1. B2 ErZn, using the YZn cell parameters: r2SCAN meta-GGA N(E) within ~0.2 eV of EF 1.709 states/eV per atom, mean Fermi speed 1.849 10⁵ m/s, spin polarization P close to the Fermi level -59.69 %, maximum atom-resolved spin moment 2.769 μ_B
2. La₃Ru₂Ge₃ [C2/m, no. 12]: MS-PBEl N(E) within ~0.2 eV of EF 0.501 states/eV per atom
3. Zr2CrIr2CuGa2 [P-4m2]: DFT-LDA N(E) within ~0.2 eV of EF 0.541 states/eV per atom, spin polarization P close to the Fermi level -44.38 %, maximum atom-resolved spin moment 1.557 μ_B
4. Ir₅Ni₃ [I4̄m2, no. 119], biaxial ε∥ = -0.8%, (001) plane: r2SCAN meta-GGA N(E) within ~0.2 eV of EF 1.513 states/eV per atom, energy relative to the unstrained structure 2.232 meV per atom, mean in-plane normal stress in the tension-positive convention -3.756 GPa
5. CoCuInSb [P2/m, no. 10]: DFT-LDA N(E) within ~0.2 eV of EF 0.559 states/eV per atom
6. Ti₂Zr₂O [P4/mmm, no. 123], biaxial ε∥ = +1.6%, (110) plane: vdW-DF N(E) within ~0.2 eV of EF 1.102 states/eV per atom
7. hexagonal Sb₂Te, +3% uniaxial deformation along [112̄0]: HSE06+D3(BJ) N(E) within ~0.2 eV of EF 0.069 states/eV per atom, energy relative to the unstrained structure 4.750 meV per atom, uniaxial stress (tension positive) 1.796 GPa
8. CrRuFeAl [F4̄3m, no. 216]: PBEsol+SOC N(E) within ~0.2 eV of EF 0.854 states/eV per atom, maximum atom-resolved spin moment 1.086 μ_B, highest atom-resolved orbital moment mL in absolute value 0.014 μ_B
9. Ag3InSe2 [R32], on the lattice of Ag3AuSe2: HSE06 hybrid DFT N(E) within ~0.2 eV of EF 0.451 states/eV per atom
10. In₄SeS [Amm2, no. 38]: r2SCAN meta-GGA N(E) within ~0.2 eV of EF 0.212 states/eV per atom
11. MnN2Se2 [P-3m1], +1.5% biaxial strain in the (0001) plane: vdW-DF2 N(E) within ~0.2 eV of EF 0.237 states/eV per atom, spin polarization P close to the Fermi level -52.62 %, maximum atom-resolved spin moment 2.887 μ_B
12. HfZr₇ [Immm, no. 71], biaxial ε∥ = -1.2%, (100) plane: r2SCAN meta-GGA N(E) within ~0.2 eV of EF 0.955 states/eV per atom, energy relative to the unstrained structure 4.698 meV per atom, mean in-plane normal stress in the tension-positive convention -2.713 GPa
13. B2 MnPd [Pm3̄m, no. 221], biaxial ε∥ = -3%, (111) plane: r2SCAN meta-GGA (remark: not the ground state) N(E) within ~0.2 eV of EF 0.495 states/eV per atom, spin polarization P close to the Fermi level -45.82 %, maximum atom-resolved spin moment 4.112 μ_B, energy relative to the unstrained structure 23.77 meV per atom, mean in-plane normal stress in the tension-positive convention -8.884 GPa; vs observed: unstrained MnPd (P4/mmm): ordered moment 4.4 μB (for Mn, neutron diffraction)
14. V₅Ge [Cmmm, no. 65], +1.5% (100) biaxial strain, out-of-plane dimension fixed: mBEEF N(E) within ~0.2 eV of EF 0.901 states/eV per atom
15. CoPd₂ [Immm, no. 71], biaxial ε∥ = +2.25%, (001) plane: PBEsol+SOC N(E) within ~0.2 eV of EF 0.999 states/eV per atom, maximum atom-resolved spin moment 2.034 μ_B, highest atom-resolved orbital moment mL in absolute value 0.108 μ_B
16. BaCoCu₂ [R3̄m, no. 166]: v2-sregTM N(E) within ~0.2 eV of EF 1.282 states/eV per atom, mean Fermi speed 1.690 10⁵ m/s, spin polarization P close to the Fermi level -60.02 %, maximum atom-resolved spin moment 1.536 μ_B
17. MoP2 [Cmc21], at 3 GPa: rev-vdW-DF2 N(E) within ~0.2 eV of EF 0.169 states/eV per atom
18. MnFe₄Co₂Pt [I4/mmm, no. 139]: rMS-RPBEl N(E) within ~0.2 eV of EF 0.545 states/eV per atom, spin polarization P close to the Fermi level -30.85 %, maximum atom-resolved spin moment 2.836 μ_B
19. TiTa2Mo [P4/mmm]: r2SCAN meta-GGA N(E) within ~0.2 eV of EF 1.280 states/eV per atom, mean Fermi speed 3.990 10⁵ m/s, energy relative to the Immm phase 12.30 meV per atom
20. Pt₂AuCu₂Pd₃ [C2/m, no. 12], +1.2% uniaxial deformation along [010]: DFT (PBEsol) N(E) within ~0.2 eV of EF 0.848 states/eV per atom, energy relative to the unstrained structure 0.673 meV per atom, uniaxial stress (tension positive) 1.492 GPa
21. Zr₂Co₃Ni [R3̄m, no. 166], biaxial ε∥ = +0.75%, (101̄0) plane: DFT (PBEsol) N(E) within ~0.2 eV of EF 1.266 states/eV per atom, energy relative to the unstrained structure 1.727 meV per atom, mean in-plane normal stress in the tension-positive convention 2.654 GPa
22. Ca₂MoAgO₆ [C2/m, no. 12]: DFT (PBEsol) N(E) within ~0.2 eV of EF 0.358 states/eV per atom
23. LiO₃ [Imm2, no. 44]: DFT (PBEsol) N(E) within ~0.2 eV of EF 0.189 states/eV per atom, mean Fermi speed 3.527 10⁵ m/s
24. FeAl [Pm-3m], -0.8% biaxial strain in the (111) plane: HSE06 hybrid DFT (remark: doubtful: the run may have ended in a false, metastable or unconverged electronic or spin state) N(E) within ~0.2 eV of EF 0.443 states/eV per atom, spin polarization P close to the Fermi level 14.60 %, maximum atom-resolved spin moment 1.684 μ_B; vs observed: unstrained FeAl (Pm-3m): ordered moment 0 μB (for Fe)
25. ZrNi₄Sb [F4̄3m, no. 216], biaxial ε∥ = +1.2%, (001) plane: HSE03 N(E) within ~0.2 eV of EF 0.143 states/eV per atom, spin polarization P close to the Fermi level -3.06 %, maximum atom-resolved spin moment 0.464 μ_B
26. CaPtPd₂ [P4/mmm, no. 123]: r2SCAN meta-GGA N(E) within ~0.2 eV of EF 0.767 states/eV per atom, mean Fermi speed 3.645 10⁵ m/s, polycrystalline shear modulus in the Voigt-Reuss-Hill approximation 46.12 GPa, Hill Young's modulus EH 123.4 GPa, elastic constant C11 167.8 GPa, elastic constant C12 104.4 GPa
27. RhAgNiAl₅ [P3m1, no. 156]: MS-PBEl N(E) within ~0.2 eV of EF 0.234 states/eV per atom
28. SnSi₃C₂Ge₂ [P4̄m2, no. 115]: DFT-LDA N(E) within ~0.2 eV of EF 0.174 states/eV per atom
29. Ti₃VB₄ [Cm, no. 8], +1.5% [100] uniaxial strain, lateral dimensions fixed: LAK N(E) within ~0.2 eV of EF 0.433 states/eV per atom
30. beta1-Cu3Al [Fm-3m], -1.5% biaxial strain in the (110) plane: DFT (PBEsol) N(E) within ~0.2 eV of EF 0.261 states/eV per atom, mean Fermi speed 11.83 10⁵ m/s, energy relative to the unstrained structure 5.721 meV per atom, mean in-plane normal stress in the tension-positive convention -4.929 GPa
31. Zn₂LaAuTe₄ [P2/m, no. 10], pressure: 2 GPa: r2SCAN meta-GGA (remark: doubtful: the cell's symmetry or starting geometry may have kept it from a lower structure) N(E) within ~0.2 eV of EF 0.174 states/eV per atom
32. IrPtCu₃Al₅ [P4mm, no. 99]: HSE06 hybrid DFT N(E) within ~0.2 eV of EF 0.232 states/eV per atom